Calculations on β-Ti3Au with r2SCAN meta-GGA yield a density of states N(E) averaged over approximately E_F ± 0.2 eV of 0.896 states/eV per atom, a modulus of rigidity (Hill average) of 77.23 GPa, a VRH-averaged elastic modulus E of 197.6 GPa, an elastic constant C11 of 270.4 GPa, an elastic constant C12 of 88.99 GPa and an elastic constant C44 of 69.35 GPa.

Calculations on Ti2Cd in P6_3/mmc, hexagonal with GGA-PBEsol yield a magnetic moment of 0.48 Bohr magnetons per atom.

With OFR2, we obtain for Sc3Pd2Ni in P4/mmm, tetragonal (ε = -3% along [110], all other strain components zero) (remark: doubtful) an E(ε) − E(0) of 8.936 meV/atom.

With GGA-PBEsol, we obtain for KPt2P2 in I4/mmm, tetragonal an atomic volume of 21.2 A^3/atom.

Calculations on Ta2Tl in I4/mmm, tetragonal with HSE06 hybrid DFT yield a min. optical phonon freq. at Γ (imag. as negative) of 111.4 cm^-1.

Calculations on LaPdCu4 in Cmmm, orthorhombic with r2SCAN meta-GGA yield a calculated density of 8.672 g/cm^3, an average nearest-neighbour interatomic distance of 2.590 Å, a cell parameter a of 4.991 Å, a lattice constant b of 9.400 Å, a length of lattice vector c of 4.077 Å and a mean first-shell distance at the Cu site of 2.635 Å.

With r2SCAN meta-GGA, we obtain for Cd5Hg3S8 in P3m1 (-1% biaxial strain in the (0001) plane) a min. optical phonon freq. at Γ (imag. as negative) of 15.46 cm^-1.

Calculations on MnRu4Ga3 in R-3m (on the lattice of MnCo4Ga3) with r2SCAN meta-GGA yield a min. optical phonon freq. at Γ (imag. as negative) of 154.7 cm^-1.

Calculations on PbFe2I6 in C2/m (on the lattice of PbMn2I6) with rVV10 (remark: without LO-TO splitting) yield a highest-frequency Γ mode without LO–TO splitting of 146 cm^-1.

With HSE06 hybrid DFT, we obtain for KBe2BO3F2 in R32 (-2.25% biaxial strain in the (10-10) plane) a computed min. direct gap of 8.271 eV. When unstrained KBe2BO3F2 (R32) is measured, the optical gap is 8.43 eV (UV absorption edge).

Calculations on Sc2NbZn in P4/mmm, tetragonal (lattice parameters set to Sc2ZrZn values) with r2SCAN meta-GGA (remark: without LO-TO splitting) yield a highest-frequency Γ mode without LO–TO splitting of 198 cm^-1.

Calculations on Na2GeClBr3 in Immm, orthorhombic with MACE-MPA-0 (machine-learned potential) (remark: without LO-TO splitting) yield a highest-frequency Γ mode without LO–TO splitting of 147 cm^-1.

Calculations on zinc-blende MgSe in F-43m (+2.25% biaxial strain in the (111) plane) with PET-MAD-S 1.6 (machine-learned potential) yield a min. optical phonon freq. at Γ (imag. as negative) of 261.0 cm^-1, a lattice thermal conductivity at 300 K, averaged over x, y and z of 25.61 W/mK, a lattice thermal conductivity perpendicular to the c axis at 300 K of 25.49 W/mK, a c-axis lattice thermal conductivity at 300 K of 25.83 W/mK and a direction-averaged lattice contribution to the thermal conductivity at 300 K with every element isotopically pure of 28.65 W/mK.

With GGA-PBEsol, we obtain for InGaAl2N4 in C2/m, monoclinic an atomic volume of 9.7 A^3/atom.

Calculations on Ta2PtPd in Amm2, orthorhombic with optB88-vdW yield a density of states N(E) averaged over approximately E_F ± 0.2 eV of 1.037 states/eV per atom and a mean Fermi velocity ⟨v_F⟩ of 3.264 10⁵ m/s.

Calculations on Ti2IrCo5 in Amm2, orthorhombic with HSE06 hybrid DFT yield an atomic volume of 11.6 A^3/atom.